Crystal; Space group; Case; Method; Remark; Result; measured
ordered Mg₀.₅Cd₀.₅Se; I4̄2d, No. 122; -; r2SCANh; -; theoretical smallest direct gap 2.671 eV; -
ordered Mg₀.₇₅Zn₀.₂₅S; P4̄3m, No. 215; -; HSE06 hybrid DFT; -; "theoretical smallest direct gap 4.094 eV; hole mass (harmonic mean over directions) 0.604 m_e"; -
FeN₃O₃Br; P6₃mc, No. 186; at 3 GPa; HSE06+D3; -; theoretical smallest direct gap 2.351 eV; -
orthorhombic-I ZrO2; Pbca; +1.5% shear strain between [010] and [001]; HSE06 hybrid DFT; -; theoretical smallest direct gap 5.533 eV; unstrained ZrO2 (monoclinic, P21/c): smallest direct gap 5.3 eV (electron energy loss spectroscopy)
SrZrWO₆; P312, No. 149; -; TASK; -; theoretical smallest direct gap 4.581 eV; -
C₁₀H₁₂O₈; P1̄, No. 2; -; HSE06+D3(BJ); doubtful: the cell isn't fully relaxed; "theoretical smallest direct gap 4.645 eV; hole mass (harmonic mean over directions) 5.712 m_e"; -
Bi₁₂HfO₂₀; I23, No. 197; -; r2SCAN+rVV10; -; theoretical smallest direct gap 3.186 eV; -
6H-zinc monosulfide; -; -1% biaxial strain in the (10-10) plane; HSE06 hybrid DFT; -; "theoretical smallest direct gap 3.365 eV; energy relative to the unstrained cell 2.024 meV/atom; mean in-plane stress, positive in tension -1.373 GPa"; unstrained ZnS (6H, P63mc): band gap 3.84 eV
SrAg₂GeO₄; I222, No. 23; -; HSE06 hybrid DFT; -; theoretical smallest direct gap 2.323 eV; -
Cd₃ZnS₂Te₂; P3m1, No. 156; -; DFT (PBEsol); doubtful: the gap is so narrow that the bands may be crossed or inverted; theoretical smallest direct gap 0.077 eV; -
silver zinc iodide; Aem2, No. 39; -; HSE06 hybrid DFT; -; theoretical smallest direct gap 2.497 eV; -
rubidium dibromoiodate; R3̄m, No. 166; -; PBEsol+D3; -; theoretical smallest direct gap 2.232 eV; -
Au₂TeBr₆; R3̄, No. 148; -; RS-DDH; -; theoretical smallest direct gap 2.209 eV; -
Mg₂CdZnTe₄; Cm, No. 8; -; rVV10; -; theoretical smallest direct gap 1.120 eV; -
CH₆F₆N₃As; R3̄m, No. 166; at 1.5 GPa; B3LYP; -; theoretical smallest direct gap 5.231 eV; -
Pb₅S₂SeTe₂; I4mm, No. 107; at 1 GPa; HSE06 hybrid DFT; -; theoretical smallest direct gap 0.832 eV; -